Simulation summary

PBE run on tetragonal YCo4Al4Sn4 (I4/mmm, no. 139) finished: magnetic moment per atom = 0.00 μB/atom
MACE-MPA-0+D3(BJ) (machine-learned potential) run on Sb2SeTe2 (R3m) finished: average volume per atom = 29.5 Å3/atom [experiment: Sb2SeTe2 (R-3m): volume = 30.32 Å³/atom (302 K, diffraction)]
WC run on tetragonal Mn3Cu3ZnAl5 (P4mm, no. 99) finished: density of states N(E) averaged over approximately EF ± 0.4 eV = 0.443 states/eV per atom, DOS spin polarization near EF = -21.10 %, highest spin moment of any atom = 2.279 Bohr magnetons
vdW-DF-C09 run on 4H-SiC, P63mc symmetry prior to optimization finished: heat of formation = -0.26 eV/atom [experiment: formation enthalpy = -66.6 kJ/mol (4H)]
PET-OMAD-S (machine-learned potential) run on SiMoN2 (R-3m) finished: lowest optical phonon frequency at Γ (imaginary shown as negative) = 208.9 cm⁻¹
TPSS run on AgIn2Sn2 (Fmm2) finished: heat of formation = 0.03 eV/atom
PET-MAD-S 1.6 (machine-learned potential) run on orthorhombic TaVO5 (Pmc2_1, no. 26) (remark: doubtful: it relaxed to a cell whose proportions differ from the given one's by over 8%) finished: average volume per atom = 15.6 Å3/atom [experiment: TaVO5 (Pnma): volume = 16.19 Å³/atom (diffraction)]
PBEsol run on cubic K2PbClF6 (Fm-3m, no. 225) finished: density of states N(E) averaged over approximately EF ± 0.2 eV = 0.799 states/eV per atom
PBE+D4 run on gray As (R-3m, no. 166), -1.2% uniaxial deformation along [1-100] finished: lowest optical phonon frequency at Γ (imaginary shown as negative) = 164.1 cm⁻¹
PBEsol run on orthorhombic Be2ZnCl6 (C222, no. 21) finished: computed minimum direct band gap = 4.799 eV
r²SCAN+rVV10 run on trigonal Ge2NbAsTe5 (P3m1, no. 156) finished: computed E_gap = 0.00 eV
SevenNet-0 (machine-learned potential) run on tetragonal Cd2SeS (P-4m2, no. 115), (001)-plane biaxial strain: +1.5%, cell clamped out of plane (remark: without LO-TO splitting) finished: ω_max(Γ) = 219 cm⁻¹
PBEsol run on MnFeTiO5 (Cm) finished: magnetic moment per atom = 0.00 μB/atom
optB86b-vdW run on Sr2NbTiO6 (P4/mmm), at 16 GPa finished: density of states N(E) averaged over approximately EF ± 0.2 eV = 0.174 states/eV per atom
PET-OMAD-S+D3(BJ) (machine-learned potential) run on tetragonal BaSrZr2O6 (P4/mmm, no. 123), (001)-plane biaxial strain: +1.5%, cell clamped out of plane finished: E_strain = 7.715 meV atom⁻¹, average in-plane stress (tensile positive) = 5.623 GPa
MACE-MPA-0+D3(BJ) (machine-learned potential) run on trigonal CdSc2SnO6 (P-3m1, no. 164) finished: bulk modulus = 91 GPa
PBE run on cubic TmMg (Pm-3m, no. 221) (remark: doubtful: the average over energy may be far from the value at the Fermi level itself, and can even change the other way) finished: density of states N(E) averaged over approximately EF ± 0.2 eV = 4.133 states/eV per atom, mean Fermi velocity ⟨vF⟩ = 0.952 10⁵ m/s, DOS spin polarization near EF = -79.78 %
SevenNet-l3i5 (machine-learned potential) run on orthorhombic CrFe2 (Fmmm, no. 69), (001) in-plane biaxial strain of +0.5% (remark: doubtful: it relaxed to a cell whose proportions differ from the given one's by over 8%) finished: average volume per atom = 11.2 Å3/atom
PBEsol run on cubic KLaTiNbO6 (F-43m, no. 216), +1.6% uniaxial deformation along [111] finished: average volume per atom = 12.4 Å3/atom
PBE run on rhombohedral K2TaNbO6 (R3m, no. 160), (0001) in-plane biaxial strain of +2.25% (remark: doubtful) finished: hole eff. mass (directional harmonic avg.) = 1.684 m₀
PBE run on GeSe, nanosheet (remark: without LO-TO splitting) finished: ω_max(Γ) = 232 cm⁻¹
LDA run on rhombohedral InAlO3 (R32, no. 155), (10-10) in-plane biaxial strain of +1% finished: computed minimum direct band gap = 2.629 eV
r²SCAN+D3(BJ) run on orthorhombic Ag5PS4I2 (Amm2, no. 38), (001) in-plane biaxial strain of -1% finished: computed minimum direct band gap = 1.816 eV
PET-OMat-S+D3(BJ) (machine-learned potential) run on monoclinic K2Na3Ag3Se4 (Cm, no. 8), (001)-plane biaxial strain: +2%, cell clamped out of plane finished: E_strain = 3.878 meV atom⁻¹, average in-plane stress (tensile positive) = 1.115 GPa